DFT results

| crystal | space group | system | theory | remark | result | experiment |
|---|---|---|---|---|---|---|
| Ga<sub>4</sub>SbP<sub>3</sub>As<sub>2</sub> | Cm, no. 8 | -2% biaxial strain in the (001) plane | SevenNet-0 (machine-learned potential) | doubtful: it relaxed to a cell whose proportions differ from the given one's by over 8% | energy relative to the unstrained cell 4.803 meV/atom; mean in-plane stress, positive in tension -1.642 GPa | - |
| CuNi | P-3m1, no. 164 | - | DFT (LDA) | - | magnetic moment 0.2 μB/atom | - |
| ZnHg<sub>3</sub>CdMgTe<sub>6</sub> | P1, no. 1 | +1.2% uniaxial strain along [010] | DFT (LDA) | - | volume 32 Å³/atom | - |
| Mo2Fe | Fmmm | +1% uniaxial strain along [001] | vdW-DF-C09 | - | calculated band gap 0.0 eV | - |
| TaSiC<sub>2</sub> | P6<sub>3</sub>mc, no. 186 | - | DFT-PBEsol | - | density of states at the Fermi level 0.351 states/eV per atom | - |
| TiZrBa<sub>2</sub>O<sub>6</sub> | Fm-3m, no. 225 | +3% biaxial strain in the (001) plane | PET-OMAD-S+D3(BJ) (machine-learned potential) | - | volume 14 Å³/atom | - |
| aluminum niobate | P2<sub>1</sub>/c, no. 14 | - | DFT-PBEsol | - | formation energy -2.7 eV/atom | - |
| Mn<sub>2</sub>BaO<sub>3</sub> | Cmmm, no. 65 | - | CHGNet 0.3.0 (machine-learned potential) | doubtful: it relaxed to a cell whose proportions differ from the given one's by over 8% | volume 17 Å³/atom | Mn2BaO3 (Immm): volume = 14.23 Å³/atom (diffraction) |